Simulation summary

tetragonal RaMgCl4 [I41/a, No. 88] was studied in r2SCAN+rVV10, where its net magnetic moment μ equals 0.00 μ_B/atom.
cubic Lu2HgF6 [Fm-3m, No. 225] was studied in r2SCAN, where its energy above the convex hull of competing phases equals 158 meV/atom.
CrVF4 [C2/m] was studied in r2SCAN+U, where its maximum magnetic moment on an individual atom equals 3.12 μ_B, its volume magnetization μ0M equals 0.00 T and its FM stabilisation energy against the most favourable competing order equals -1 meV per magnetic atom.
Within r2SCAN, hexagonal SrZnGe [P63/mmc, No. 194] is found to have a volume per atom of 24.4 A^3/atom.
Within r2SCAN, WC-type tantalum carbide is found to have a volume per atom of 11.6 A^3/atom. In experiments on TaC (Fm-3m), the volume is 11.04 Å³/atom (diffraction).
hexagonal YMnTl [P-62m, No. 189] was studied in r2SCAN (remark: the magnetic order is undecided), where its maximum magnetic moment on an individual atom equals 4.31 μ_B, its volume magnetization μ0M equals 0.26 T, its absolute spin polarisation at the Fermi level equals 30 % and its FM stabilisation energy against the most favourable competing order equals -145 meV per magnetic atom.
Within r2SCAN+rVV10, NiTeI6 [R3] is found to have a maximum magnetic moment on an individual atom of 1.43 μ_B, a volume magnetization μ0M of 0.00 T and a FM stabilisation energy against the most favourable competing order of -1 meV per magnetic atom.
monoclinic Gd4Sc2O9 [C2/m, No. 12] was studied in r2SCAN, where its E_form equals -3.74 eV/atom.
cubic antiperovskite Ni3ZnN was studied in r2SCAN, where its E_form equals -0.17 eV/atom.
Within r2SCAN, orthorhombic barium uranate(IV) [Imma, No. 74] is found to have an E_form of -3.41 eV/atom. Measurements on BaUO3 (cubic, Pm-3m) find a formation enthalpy of -1690 kJ/mol, or -3.503 eV/atom (298.15 K, derived from samples BaUO3.20 and BaUO3.06, solution calorimetry).
rhombohedral Cs3Sn3Bi [R3c, No. 161] was studied in r2SCAN+rVV10, where its net magnetic moment μ equals 0.00 μ_B/atom.
Within r2SCAN, cubic ordered Zr0.5Ti0.5C [Fd-3m, No. 227] is found to have a volume per atom of 11.6 A^3/atom.